First-principles data

- GaMg₂PN₄ (Pmn2₁), +1.6% biaxial strain in the (001) plane, other dimensions held: DFT-PBEsol lowest optical phonon at the zone centre (negative if imaginary) 148.6 cm⁻¹, mean electronic relative permittivity 4.811, long-wavelength refractive index (mean over directions) 2.193
- Mg3STe2 (P-3m1), +1% biaxial strain in the (10-10) plane: DFT-HSE06 computed smallest direct gap 1.882 eV, energy relative to the unstrained cell 1.625 meV/atom, mean in-plane stress, positive in tension 1.110 GPa
- MoAl3Cu2 (P4/mmm): PET-MAD-S 1.6 (machine-learned potential) (remark: without LO-TO splitting) highest zone-center phonon frequency 314 cm-1
- AlMo₃W₃Ta (R3): PET-OMAD-S (machine-learned potential) volume 16 Å³/atom
- Zn₂Ni₃W (P4/mmm): DFT-r2SCAN resistivity times mean free path, ρλ (along c) 12.21 10⁻¹⁶ Ω m²
- Nb₂C (P-3m1): r²SCAN+SOC volume 14 Å³/atom
- ordered GaAs₀.₅Sb₀.₅ (Cm), -3% uniaxial strain along [100]: DFT-PBEsol energy relative to the unstrained cell 7.596 meV/atom, uniaxial stress, positive in tension -3.222 GPa
- SnNi₆Sb (P-6m2): DFT (LDA) density of states within about 0.2 eV of the Fermi level 0.619 states/eV per atom
- Pt₄Zn₃Nb (I4/mmm): DFT-PBEsol bulk modulus 213 GPa
- MoCaAsO₆ (P312): DFT-PBEsol computed band gap 0.0 eV
- RhMo (P4/mmm): DFT-r2SCAN density 11.39 g/cm³, mean distance to the nearest neighbour 2.727 Å, lattice constant a 2.727 Å, lattice constant c 3.896 Å, mean distance from the Rh site to its 12 nearest neighbours 2.737 Å
- GaNaK₂I₄ (P2/m): DFT-PBEsol (remark: doubtful) hole mass (harmonic mean over directions) 1.892 m_e
- ordered Ga₀.₇₅Al₀.₂₅N (P3m1): DFT-HSE06 computed smallest direct gap 3.642 eV; vs expt.: Ga0.75Al0.25N (alloy, P63mc): band gap 3.95 eV (film, 106 nm, 300 K, spectroscopic ellipsometry)
- WGe2 (I4/mmm), +2% biaxial strain in the (001) plane: DFT-HSE06 density of states within about 0.2 eV of the Fermi level 0.089 states/eV per atom, energy relative to the unstrained cell 16.35 meV/atom, mean in-plane stress, positive in tension 8.471 GPa
- AlGa₃In₂P₆ (Pmm2), on the lattice of In2Ga3AlAs6: DFT-HSE06 computed smallest direct gap 1.416 eV
- ordered GaAs₀.₅P₀.₅ (P-4m2), 2 + 2 superlattice: PET-OMat-S (machine-learned potential) volume 22 Å³/atom
- TaZrSeTe₃ (P3m1), -0.5% biaxial strain in the (0001) plane: vdW-DF3-opt2 computed band gap 0.0 eV
- ordered Hf₀.₅Ti₀.₅S₀.₂₅Se₁.₇₅ (P3m1): r²SCAN+D3(BJ) formation energy -1.5 eV/atom
- InP (P-6m2): DFT (LDA) volume 20 Å³/atom; vs expt.: InP (F-43m): volume 25.41 Å³/atom (diffraction)
- MgPb2SnS4 (C2/m): DFT-HSE06 computed band gap 0.8 eV
- InNa₄I₅ (Immm), on the lattice of Na4AgI5: DFT-HSE06 computed band gap 2.7 eV
- AlW₄Ge (I422): PET-OMAD-S (machine-learned potential) (remark: without LO-TO splitting) highest zone-center phonon frequency 482 cm-1
- MgCaAsCl (R-3m): PBEsol+D3(BJ) (remark: doubtful: it relaxed to a cell whose proportions differ from the given one's by over 8%) volume 23 Å³/atom
- ZnTiMg (P4/nmm): SOGGA11 computed band gap 0.0 eV